When V₃Al (P4/mmm) is calculated with BEEF-vdW, the volume is 14.0 Å³ per atom. When half-Heusler YNiSb is calculated with r2SCAN+rVV10, the volume is 20.9 Å³ per atom. Experimentally, it has a volume of 20.96 Å³/atom (diffraction).